Simulation summary

Compound; Space group; System; Theory; Mean atomic volume [Å3/atom]; observed
YInGa2O6; #146; +2% (10-10) biaxial strain; GGA-PBE; 12.3; -
Li2CrF6; P42/mnm; -; GGA-PBEsol; 10.3; Li2CrF6 (P21/c): volume = 10.38 Å³/atom (diffraction)